Al<sub>5</sub>Mo [P6<sub>3</sub>22], Al-site Li (site 2 of 3), 2.5% Li doping | r2SCAN | cell parameter a 4.873 Å | lattice parameter c 8.827 Å | average distance from the dopant site to its 12 nearest neighbors 2.763 Å | per-atom volume change ΔV/V<sub>0</sub> -0.040 %
Si<sub>2</sub>GeSn [Imm2] | r2SCAN+SOC | electronic density of states near the Fermi level (within about 0.4 eV) 0.051 states/eV per atom
Sc4Pt3Ge [Pmm2] | TM (remark: doubtful: the cell isn't fully relaxed) | electronic density of states near the Fermi level (within about 0.4 eV) 0.664 states/eV per atom
Fe<sub>4</sub>TaHf<sub>3</sub> [P4/mmm] | r2SCAN+rVV10 | electronic density of states near the Fermi level (within about 0.2 eV) 0.446 states/eV per atom | DOS spin polarization near E<sub>F</sub> 53.40 % | highest spin magnetic moment among all atomic sites 1.266 μ_B
rock-salt ScN [Fm-3m] | PBEsol | electronic density of states near the Fermi level (within about 0.4 eV) 0.037 states/eV per atom
(010)-oriented MoYN<sub>3</sub> surface [P2<sub>1</sub>/m], film 7.3 angstroms in thickness | PBEsol | valence band maximum below the vacuum level 4.25 eV
MgCd4S3Te2 [I-4m2], (100) surface, 8.6 Å film | HSE12s | calculated electronic band gap 2.12 eV
cubic SrTiO3 [Pm-3m], neutral O vacancy, 40-atom cell, from the pure elements | r2SCAN (remark: doubtful) | energy of formation 5.93 eV
HgBiAs [R3m], (11-20) surface, 6.0 Å film | HSE06 (remark: doubtful: this k-mesh is coarse for a metal) | electron affinity (EA) 4.16 eV
CoAsS [P2<sub>1</sub>3] | revTPSS | median optical transition energy 2.837 eV
W<sub>4</sub>NbZr [F-43m] | r2SCAN | cell parameter a 7.553 Å
2H-AlCuO<sub>2</sub> [P6<sub>3</sub>/mmc], Al-site P, 1/8 substitution | vdW-DF3-opt2 (remark: doubtful: it includes the strain energy of another functional's geometry) | substitution energy E<sub>sub</sub> 6.89 eV
MoNbTi<sub>2</sub>C<sub>4</sub> [R-3m] | PET-OMAD-S (machine-learned potential) | Voigt–Reuss–Hill shear modulus 157.4 GPa | VRH Young's modulus 394.8 GPa | C<sub>11</sub> 472.8 GPa | C<sub>12</sub> 144.1 GPa | C<sub>13</sub> 183.2 GPa | C<sub>33</sub> 439.5 GPa
AgSe2O5 [P-1], Cu substituting for Ag, 1 in 4 | HSE06+D3(BJ) | calculated HOMO-LUMO gap 1.662 eV | net magnetic moment of the simulation cell (spin only) 0.000 μ_B | highest spin magnetic moment among all atomic sites 0.739 μ_B
GaIn<sub>3</sub>PSb<sub>3</sub> [P1], P-site Sn, 1/4 substitution | r2SCAN | cell parameter a 4.460 Å | b-axis lattice constant 7.703 Å | lattice parameter c 7.787 Å | average distance from the dopant site to its 4 nearest neighbors 2.735 Å | per-atom volume change ΔV/V<sub>0</sub> 1.986 %
AlPt<sub>9</sub>La<sub>3</sub>B<sub>2</sub> [P-3m1], La-site Sr (6-fold site), 1/6 substitution | r2SCAN | substitution energy E<sub>sub</sub> 0.80 eV
(110)-oriented Sn<sub>4</sub>Au surface [I4<sub>1</sub>/a], film 6.6 angstroms in thickness | PBEsol | surface formation energy 0.48 J/m²
Sc5PdNi4 [P4/mmm], (110) surface, 8.9 Å film | r2SCAN+rVV10 | electronic density of states near the Fermi level (within about 0.2 eV) 0.646 states/eV per atom
CuNaRbAs [P2<sub>1</sub>/m] | DD-r2SCANH | calculated largest eigenvalue gap in the neighborhood of the Fermi level 1.875 eV | calculated HOMO-LUMO gap 1.875 eV
Al<sub>3</sub>PdHf<sub>2</sub> [P6<sub>3</sub>/mmc], neutral vacant Hf site, pure-element reservoirs, 36-atom supercell | PBEsol | energy of formation 2.65 eV
(11-20)-oriented Nb<sub>2</sub>CN surface [P3m1], film 4.6 angstroms in thickness | HISS (remark: doubtful: it includes the strain energy of another functional's geometry) | surface formation energy 2.96 J/m²
PbSnO3 [R-3], (11-20) surface, 10.9 Å film | LDA | electron affinity (EA) 3.67 eV
(110)-oriented AuSc<sub>4</sub>Se<sub>3</sub> surface [P2/c], film 9.8 angstroms in thickness | optB88-vdW | work function φ 3.00 eV
ReMn<sub>3</sub>O<sub>6</sub> [P2<sub>1</sub>/c] | r2SCAN (remark: not the ground state; doubtful) | highest spin magnetic moment among all atomic sites 4.249 μ_B; vs measured: ordered moment = 4.5 μB (for Mn, 10 K, powder neutron diffraction)
(010)-oriented V<sub>5</sub>TaC<sub>6</sub> surface [C2/m], film 4.4 angstroms in thickness | r2SCAN | work function φ 4.43 eV
(10-10)-oriented La<sub>2</sub>BaSe<sub>3</sub> surface [P-3m1], film 3.8 angstroms in thickness | PBEsol | work function φ 3.05 eV
Al<sub>2</sub>GaFe<sub>5</sub> [I4/mmm], neutral vacant Ga site, pure-element reservoirs, 32-atom supercell | PET-OMat-S (machine-learned potential) | energy of formation 2.00 eV
orthorhombic SnPd<sub>2</sub>, Sn-site W, 1/8 substitution | HSE06 | substitution energy E<sub>sub</sub> 3.63 eV
CaAu2GaAl [I-4m2], (100) surface, 6.2 Å film | r2SCAN | electronic density of states near the Fermi level (within about 0.2 eV) 0.453 states/eV per atom
Fe2CoPt2Ni [P4mm] | PBEsol+DMFT | calculated electronic band gap 0.00 eV
Ti4NbN4 [I4/m], (100) surface, 6.7 Å film | r2SCAN+rVV10 | electronic density of states near the Fermi level (within about 0.2 eV) 0.607 states/eV per atom
(110)-oriented AuSr<sub>2</sub>Sb surface [Fm-3m], film 8.2 angstroms in thickness | r2SCAN | electron affinity (EA) 2.87 eV